DFT results

tetragonal ordered Al0.5In0.5N in P-4m2 was studied in optB88-vdW, where its cell volume per atom equals 13.1 Å³/atom.
Al3As2Sb in P63mc was studied in HSE06 hybrid DFT, where its theoretical minimum direct band gap equals 1.415 eV.
Within GGA-PBEsol, Na2BrCl in Cmmm is found to have a wavenumber of the lowest-lying optical phonon at the Brillouin zone centre (negative if imaginary) of 17.54 1/cm, an average electronic part of the relative permittivity of 2.181 and a direction-averaged n(0) of 1.477.
Within HSE06 hybrid DFT, tetragonal PbTiO3 in P4mm (+4.5% biaxial strain in the (110) plane) is found to have a theoretical VBM–CBM gap of 3.18 eV.
tetragonal Ag2Cu2TiTe4 in I-42m (biaxially strained by +1.5% in the (001) plane) was studied in r²SCAN0, where its cell volume per atom equals 27.2 Å³/atom.
Within r2SCAN meta-GGA, tetragonal ordered CdSe0.25Te0.75 in I-42m (remark: without LO-TO splitting) is found to have an ω_max(Γ) of 169 1/cm.
tetragonal AgZnAsO4 in I-4 (+1.5% biaxial strain parallel to (001), zero out-of-plane strain) was studied in r2SCAN meta-GGA (remark: doubtful: two programs disagree under PBEsol), where its shortest bond length from As to its first coordination sphere equals 1.697 Å and its maximum first-shell As–neighbour separation r_max equals 1.697 Å.
Within GGA-PBEsol, monoclinic CsBr2 in C2/m is found to have a cell volume per atom of 43.0 Å³/atom.
Within B3PW91, tetragonal In2Ga3As4Sb in I-4m2 is found to have a theoretical VBM–CBM gap of 0.63 eV.
Within r2SCAN meta-GGA, orthorhombic LiSe in Immm is found to have a density of electronic states g(E) within roughly 0.2 eV on either side of the Fermi level of 0.266 states/eV per atom and a mean carrier speed at the Fermi energy of 8.478 10⁵ m/s.
Within PET-OMAD-S (machine-learned potential), D022 TaAl3 (+1.5% shear, axes [100] and [001]) is found to have a strain energy per atom of 0.937 meV/atom and a shear stress τ of 1.294 GPa.
Within HSE06 hybrid DFT, orthorhombic ordered Mg0.75Zn0.25O in Pmmm (at p = 12 GPa) is found to have a theoretical VBM–CBM gap of 5.28 eV.
Within GGA-PBEsol, tetragonal Sc2HfGaC in P4/mmm is found to have a theoretical VBM–CBM gap of 0.00 eV.
Within GGA-PBEsol, rhombohedral NaN3 in R-3m is found to have a direction-averaged hole mass mh (harmonic mean) of 2.232 m_0, a stiffness matrix element C11 of 34.92 GPa, a stiffness matrix element C12 of 12.72 GPa, a stiffness matrix element C13 of 20.43 GPa and a stiffness matrix element C33 of 95.08 GPa.
Within r2SCAN meta-GGA, orthorhombic Si4C3Ge in Pmm2 (+2% biaxial strain parallel to (001), zero out-of-plane strain) is found to have a density of electronic states g(E) within roughly 0.2 eV on either side of the Fermi level of 0.093 states/eV per atom and a mean biaxial stress (tension positive) of 6.874 GPa.
hexagonal TiCoSi in P-62m (uniaxial ε_[11-20] = +2.4%, ε⊥ = 0) was studied in GGA-PBEsol (remark: without LO-TO splitting), where its ω_max(Γ) equals 437 1/cm.
SrGeN2 in I-42d was studied in GGA-PBEsol, where its direction-averaged n(0) equals 2.408 and its signed birefringence (nε − nω) equals -0.117.
Within GGA-PBEsol, RbO4Cl in I-42m (remark: without LO-TO splitting) is found to have an ω_max(Γ) of 1084 1/cm.
tetragonal TiAgAu in I4mm (at the lattice parameters of TiPtAu) was studied in WC, where its magnetic moment equals 0.13 μ_B/atom.
vacancy-ordered double perovskite Rb2SnCl6 in Fm-3m (+2% axial strain in the [001] direction) was studied in GGA-PBEsol, where its static εr equals 8.1.
HgZn2CdSSe3 in Cm (-0.75% biaxial strain in the (001) plane) was studied in r2SCAN meta-GGA (remark: without LO-TO splitting), where its ω_max(Γ) equals 273 1/cm.
Within PET-OMat-S (machine-learned potential), Ti2PdSi2 in Immm (remark: without LO-TO splitting) is found to have an ω_max(Γ) of 478 1/cm.
monoclinic LaAu2Sn2 in P21/m was studied in TPSS (remark: doubtful), where its density of electronic states g(E) within roughly 0.2 eV on either side of the Fermi level equals 0.367 states/eV per atom.
Within OFR2, Ta2Si in I4/mcm (+2.4% biaxial strain in the (110) plane) is found to have a cell volume per atom of 16.3 Å³/atom.
monoclinic Hf2TiS5Se in Cm (+4.5% axial strain in the [100] direction) was studied in r²SCAN+D3(BJ), where its wavenumber of the lowest-lying optical phonon at the Brillouin zone centre (negative if imaginary) equals -38.26 1/cm.
tetragonal TiNb2CN2 in I4/mmm was studied in r2SCAN meta-GGA, where its E_form equals -1.21 eV atom⁻¹.
tetragonal SrFeRhP2 in I-4m2 was studied in rev-vdW-DF2, where its cell volume per atom equals 17.4 Å³/atom.
triclinic Al4Te4BrClI2 in P1 was studied in r²SCAN+D3(BJ), where its CBM effective mass equals 0.37 m_0.
Within r2SCAN meta-GGA, monoclinic Cs2Al2P2S in C2/m (remark: without LO-TO splitting) is found to have an ω_max(Γ) of 438 1/cm.
Measurements on Ni3Sn (Fm-3m) find a volume of 13.37 Å³/atom (diffraction). Within GGA-PBEsol, tetragonal Ni3Sn in I4/mmm is found to have a cell volume per atom of 12.4 Å³/atom.
Within EAM (force field), Ta4Mo in R-3m (+0.75% uniaxial strain along [11-20]) is found to have a cell volume per atom of 17.5 Å³/atom.
Within PET-OMAD-S (machine-learned potential), rock-salt SnAs in Fm-3m is found to have a modulus of rigidity (Hill average) of 29.37 GPa, a Young's modulus (Voigt–Reuss–Hill average) of 77.20 GPa, a stiffness matrix element C11 of 134.7 GPa, a stiffness matrix element C12 of 36.55 GPa, a stiffness matrix element C44 of 20.55 GPa and a polycrystalline Poisson's ratio ν (Hill average) of 0.314.